DFT results

## TiNbMoCu in F-43m, -0.5% biaxial strain in the (001) plane
DFT-HSE06 results
density of states within about 0.2 eV of the Fermi level: 0.756 states/eV per atom
mean Fermi velocity: 4.154 10⁵ m/s
energy relative to the unstrained cell: 0.336 meV/atom
mean in-plane stress, positive in tension: -0.890 GPa

## Rh3Zn in P6_3/mmc, #194
DFT (LDA) results
density of states within about 0.2 eV of the Fermi level: 1.308 states/eV per atom

## epsilon-Au3In, ε_biax = +1.5% in the (001) plane
r2SCAN+SOC results
density of states within about 0.2 eV of the Fermi level: 0.315 states/eV per atom
mean in-plane stress, positive in tension: 1.507 GPa

## YTiGe in P4/nmm, #129, with the lattice vectors of YZrGe
optB88-vdW results
density of states within about 0.2 eV of the Fermi level: 1.054 states/eV per atom

## ScHf3Ti2 in P-62m, #189
DFT-HSE06 results
density of states within about 0.2 eV of the Fermi level: 0.504 states/eV per atom

## CaCdGe in P4/nmm, #129, with the lattice vectors of CaMgGe
SCAN results
density of states within about 0.2 eV of the Fermi level: 0.181 states/eV per atom

## ZrTiAg2Si4 in P4mm, #99
DFT (LDA) results
density of states within about 0.2 eV of the Fermi level: 0.397 states/eV per atom

## Pt5In in P-62m, #189
DFT-r2SCAN results
density of states within about 0.2 eV of the Fermi level: 1.003 states/eV per atom
Drude plasma energy (mean over directions): 4.796 eV
Drude plasma energy (in the basal plane): 4.900 eV
Drude plasma energy (along c): 4.583 eV
resistivity times mean free path, ρλ (mean over directions): 10.24 10⁻¹⁶ Ω m²
resistivity times mean free path, ρλ (in the basal plane): 10.05 10⁻¹⁶ Ω m²

## Hf3CN2 in P-62m, #189, with the lattice vectors of Nb3CN2
DFT-r2SCAN results
density of states within about 0.2 eV of the Fermi level: 0.589 states/eV per atom
Drude plasma energy (mean over directions): 4.979 eV
Drude plasma energy (in the basal plane): 4.447 eV
Drude plasma energy (along c): 5.900 eV
resistivity times mean free path, ρλ (mean over directions): 9.029 10⁻¹⁶ Ω m²
resistivity times mean free path, ρλ (in the basal plane): 12.11 10⁻¹⁶ Ω m²

## Ga3NAs2 in P3m1, #156
DFT-PBEsol results
density of states within about 0.2 eV of the Fermi level: 0.103 states/eV per atom

## stannite-type copper manganese tin sulfide, ε_biax = +0.5% in the (110) plane
DFT-PBEsol results
density of states within about 0.2 eV of the Fermi level: 0.161 states/eV per atom
spin polarisation near the Fermi level: 26.49 %
largest spin moment on one atom: 3.935 μB
energy relative to the unstrained cell: 0.370 meV/atom
mean in-plane stress, positive in tension: 0.609 GPa
experimental value: unstrained Cu2MnSnS4 (I-42m): ordered moment 4.28 μB (single crystal, for Mn, 2 K, single-crystal neutron diffraction)

## BaPdSiGe2 in I4mm, #107, ε_biax = +1% in the (100) plane
DFT-r2SCAN results
density of states within about 0.2 eV of the Fermi level: 0.381 states/eV per atom
energy relative to the unstrained cell: 1.621 meV/atom
mean in-plane stress, positive in tension: 1.189 GPa

## TiAg5 in P-62m
DFT-r2SCAN results
density of states within about 0.2 eV of the Fermi level: 0.761 states/eV per atom
Drude plasma energy (mean over directions): 4.182 eV
Drude plasma energy (in the basal plane): 4.364 eV
Drude plasma energy (along c): 3.791 eV
resistivity times mean free path, ρλ (mean over directions): 11.32 10⁻¹⁶ Ω m²
resistivity times mean free path, ρλ (in the basal plane): 11.16 10⁻¹⁶ Ω m²

## TiMo5IrAg in Pmm2, #25
rev-vdW-DF2 results
density of states within about 0.2 eV of the Fermi level: 1.077 states/eV per atom

## YCuAl in C2/m, #12
DFT-PBEsol results
density of states within about 0.2 eV of the Fermi level: 0.644 states/eV per atom
shear modulus (Hill average): 43.51 GPa
Young's modulus (Hill average): 111.9 GPa
Drude plasma energy (mean over directions): 4.033 eV
resistivity times mean free path, ρλ (mean over directions): 13.21 10⁻¹⁶ Ω m²
Poisson's ratio (Hill average): 0.286

## Ta2NbWRu2 in Cmmm, #65, under an applied pressure of 20 GPa
HSEsol results
density of states within about 0.2 eV of the Fermi level: 0.347 states/eV per atom

## WRuIrRh in Pmmm, #47
WC results
density of states within about 0.2 eV of the Fermi level: 0.491 states/eV per atom
mean Fermi velocity: 5.478 10⁵ m/s

## Cu2Ta3 in P-3m1, #164
DFT-PBEsol results
density of states within about 0.2 eV of the Fermi level: 0.680 states/eV per atom
elastic constant C11: 205.4 GPa
elastic constant C12: 212.5 GPa
elastic constant C13: 141.3 GPa
elastic constant C33: 276.9 GPa
elastic constant C44: 42.84 GPa

## Y2Ni2CSi2 in C2/m, #12, under an applied pressure of 1.5 GPa
optB88-vdW results
density of states within about 0.2 eV of the Fermi level: 0.648 states/eV per atom

## CSi3Ge4 in P3m1, #156
r2SCAN+SOC results
density of states within about 0.2 eV of the Fermi level: 0.065 states/eV per atom

## Bi2Te3-type indium(III) telluride, +1.5% uniaxial strain parallel to [11-20]
rVV10 results
density of states within about 0.2 eV of the Fermi level: 0.326 states/eV per atom
energy relative to the unstrained cell: 1.012 meV/atom
uniaxial stress, positive in tension: 0.667 GPa

## AlB2-type yttrium disilicide
vdW-DF-cx results
density of states within about 0.2 eV of the Fermi level: 0.579 states/eV per atom
mean Fermi velocity: 6.955 10⁵ m/s

## Au5Ag in P-62m, #189
DFT-HSE06 results
density of states within about 0.2 eV of the Fermi level: 0.239 states/eV per atom

## hcp Fe in P63/mmc
vdW-DF-cx results
density of states within about 0.2 eV of the Fermi level: 1.180 states/eV per atom
mean Fermi velocity: 3.678 10⁵ m/s

## HfZrAu2 in P4mm, #99
DFT-PBEsol results
density of states within about 0.2 eV of the Fermi level: 0.510 states/eV per atom
mean Fermi velocity: 4.752 10⁵ m/s
shear modulus (Hill average): 66.72 GPa
Young's modulus (Hill average): 174.4 GPa
elastic constant C11: 201.6 GPa
elastic constant C12: 126.7 GPa

## LaRuIn5 in P4/mmm, #123
WC results
density of states within about 0.2 eV of the Fermi level: 0.417 states/eV per atom

## Ca2Ag3 in P-3m1, #164
DFT-HSE06 results
density of states within about 0.2 eV of the Fermi level: 0.450 states/eV per atom

## MgPd2Zn3 in P6/mmm, #191
DFT-PBEsol results
density of states within about 0.2 eV of the Fermi level: 0.320 states/eV per atom
shear modulus (Hill average): 42.19 GPa
Young's modulus (Hill average): 112.7 GPa
elastic constant C11: 151.2 GPa
elastic constant C12: 89.33 GPa
elastic constant C13: 77.12 GPa

## MoNb2Ru3 in P4/mmm, #123
DFT-PBEsol results
density of states within about 0.2 eV of the Fermi level: 1.218 states/eV per atom
shear modulus (Hill average): 55.89 GPa
Young's modulus (Hill average): 156.6 GPa
elastic constant C11: 341.8 GPa
elastic constant C12: 193.8 GPa
elastic constant C13: 244.4 GPa

## Ru2CuAl in Fm-3m, #225
DFT-PBEsol results
density of states within about 0.2 eV of the Fermi level: 1.179 states/eV per atom
mean Fermi velocity: 3.630 10⁵ m/s
shear modulus (Hill average): 101.9 GPa
Young's modulus (Hill average): 266.4 GPa
Drude plasma energy (mean over directions): 6.650 eV
resistivity times mean free path, ρλ (mean over directions): 5.285 10⁻¹⁶ Ω m²

## AlB in R3m
DFT-r2SCAN results
density of states within about 0.2 eV of the Fermi level: 0.174 states/eV per atom
mean Fermi velocity: 12.56 10⁵ m/s
Drude plasma energy (mean over directions): 8.459 eV
Drude plasma energy (in the basal plane): 8.000 eV
Drude plasma energy (along c): 9.310 eV
resistivity times mean free path, ρλ (mean over directions): 9.550 10⁻¹⁶ Ω m²

## PdNiCuIn in I-4m2
HSE12 results
density of states within about 0.2 eV of the Fermi level: 0.202 states/eV per atom
mean Fermi velocity: 12.14 10⁵ m/s